LaTeCl (P4/nmm): theory against experiment

### Lattice constant a
| source | value | notes |
|---|---|---|
| lab | 4.517 Å | X-ray diffraction |
| r2SCAN | 4.558 Å | calculated |
| PBEsol | 4.477 Å | calculated |

### Lattice constant c
| source | value | notes |
|---|---|---|
| lab | 8.274 Å | X-ray diffraction |
| r2SCAN | 8.31 Å | calculated |
| PBEsol | 8.203 Å | calculated |